TlScTi2S6 (space group Pmm2, no. 25) by PBE → enthalpy of formation -1.23 eV per atom
rock-salt germanium selenide by revPBE → theoretical electronic band gap 0.38 eV; vs experiment: GeSe (Pnma): band gap = 1.2 eV (optical)
SiGe3C4 (space group P-43m, no. 215), +3% (111) biaxial strain by GFN1-xTB (tight binding) → theoretical minimum direct band gap 2.725 eV
In2AlP2Sb (space group P3m1, no. 156), keeping the In2AlAs2Sb lattice by r2SCAN+D3(BJ) (remark: doubtful) → density of states N(E) averaged over approximately EF ± 0.2 eV 0.024 states/eV per atom
YLuO3 (space group P3m1, no. 156) by PBE → atomic volume 13.4 Å³ per atom
LiAlPtSn (space group F-43m), on the lattice of LiMgPtSn by PBEsol → bulk modulus B 93 GPa
PbSrTi2O6 (space group Fm-3m, no. 225) by LDA → theoretical electronic band gap 1.91 eV; vs experiment: Pb0.5Sr0.5TiO3 (alloy): optical gap = 3.55 eV (film)
alpha-cristobalite silica, ε_[001] = -0.5%, uniaxial by PBE (remark: without LO-TO splitting) → highest phonon wavenumber at q = 0 (without LO–TO splitting) 1171 cm-1; vs experiment: unstrained SiO2 (P41212): highest zone-centre phonon = 1196 cm⁻¹ (powder, infrared spectroscopy)
ScInGa2O6 (space group P-3m1) by PBE → a 3.349 Å, c-axis lattice parameter 12.04 Å, ρ 5.611 g/cm3, mean nearest-neighbour (NN) spacing 2.005 Å, smallest first-neighbour distance of oxygen 1.934 Å, distance from O to its farthest first-shell neighbor 2.214 Å
Cd3Al (space group P4/mmm), on the lattice of Ga3Al by SCAN (remark: doubtful) → average Fermi velocity 11.76 10⁵ m/s
rokühnite (H4FeO2Cl2), +1.5% (010) biaxial strain by PBE → maximum local spin moment 3.691 μB
Sb4S3SeTe2, atomically thin sheet, +4% uniaxial strain along the shortest lattice vector by PBEsol → a 4.176 Å, b-axis length 6.864 Å, mean nearest-neighbour (NN) spacing 2.764 Å, thickness between the outermost atoms 6.848 Å, smallest first-neighbour distance of selenium 2.756 Å, distance from Se to its farthest first-shell neighbor 2.831 Å
Sr2CuCl4I2 (space group I4/mmm, no. 139) by LDA (remark: doubtful: it relaxed to a cell whose proportions differ from the given one's by over 8%) → density of states N(E) averaged over approximately EF ± 0.2 eV 0.405 states/eV per atom
ZrTiO4 (space group I-4m2), +2% biaxial strain in the (001) plane, other dimensions held by PBEsol (remark: without LO-TO splitting) → highest phonon wavenumber at q = 0 (without LO–TO splitting) 601 cm-1; vs experiment: unstrained ZrTiO4 (zirconium titanate, Zr/Ti disordered, Pbcn): highest zone-centre phonon = 790 cm⁻¹ (powder, Raman spectroscopy)
one-dimensional long-period superstructure PdCu3 (space group P4/mmm, no. 123), pressurized to 4.5 GPa by PBEsol → theoretical electronic band gap 0.00 eV; vs experiment: PdCu3 (Fm-3m) at ambient pressure: band gap = 0 eV (a metal, no gap)
Al3B5As8 (space group P3m1, no. 156) by PBE+D4 → density of states N(E) averaged over approximately EF ± 0.4 eV 0.308 states/eV per atom